Calculated properties

orthorhombic Sc2BN (Cmcm, No. 63) | r2SCAN meta-GGA | magnetization M: 0.00 μB/atom
tetragonal zirconium diarsenide (ZrAs2) (P4/nmm, No. 129) | r2SCAN meta-GGA | V/N: 19.3 Å³/atom; vs experimental value: ZrAs2 (Pnma): volume = 18.87 Å³/atom (diffraction)
rhombohedral CuBiO3 (R3c, No. 161) | r2SCAN meta-GGA | magnetization M: 0.00 μB/atom
hexagonal Sn4Zr3U2 (P63/mcm, No. 193) | r2SCAN meta-GGA | E_form: -0.45 eV atom⁻¹